Simulation summary

Task: estimate the MS2 result for a sheet of alpha-SnO (P4/nmm) (2 layers).
Answer: theoretical band gap 0.9 eV
Experiment gives SnO (P4/nmm) an optical gap of 4.2 eV (nanostructure, 1 layer, electron energy-loss onset).

Task: estimate the HSE06@PBE result for zinc silicon nitride (No. 156).
Answer: theoretical band gap 2.3 eV

Q: What does SCAN give for aluminum arsenide?
A: The theoretical band gap is 1.8 eV.
As measured, it has a band gap of 2.17 eV (298 K).

Task: estimate the r2SCAN+rVV10 result for a 2D sheet of BiNbS$_2$Se$_2$ (No. 6) (1 layer).
Answer: theoretical band gap 0.4 eV

Task: estimate the HSE06@PBE result for Ge$_2$SnTe$_3$ (No. 8).
Answer: theoretical band gap 0.5 eV

Q: What does HSE06 give for a (11$\bar{2}$0)-oriented Be$_4$CdS$_3$Se$_2$ surface (No. 160) (5.4 Å film)?
A: The theoretical band gap is 3.4 eV.

Task: estimate the PBEsol result for Ti4PdPt3Sn3Si (R3m).
Answer: theoretical band gap 0.8 eV

Q: What does HSE03 give for a (110)-oriented LaLuN$_2$ surface (No. 123) (12.4 Å film) (remark: doubtful: the k-points may have missed a band edge, or a crossing of bands)?
A: The theoretical band gap is 0.2 eV.

Q: What does HSE06 give for a (110)-oriented B1 lead selenide surface (11.0 Å film)?
A: The theoretical band gap is 0.5 eV.
Measurements on bulk PbSe (Fm-3m) find a band gap of 0.28 eV (300 K, direct).

Task: estimate the HSE06@PBE result for AsPS$_3$ (No. 14).
Answer: theoretical band gap 2.5 eV

Q: What does WC give for the (0001) surface of InGaO3 (R-3) (19.1 Å film)?
A: The theoretical band gap is 1.4 eV.
When bulk InGaO3 (β-Ga2O3 type, C2/m) is measured, the band gap is 3.3 eV (approximate).

Q: What does r2SCAN+rVV10 give for a 2D sheet of Mo$_3$SSe$_4$Te (No. 8) (1 layer)?
A: The theoretical band gap is 1.6 eV.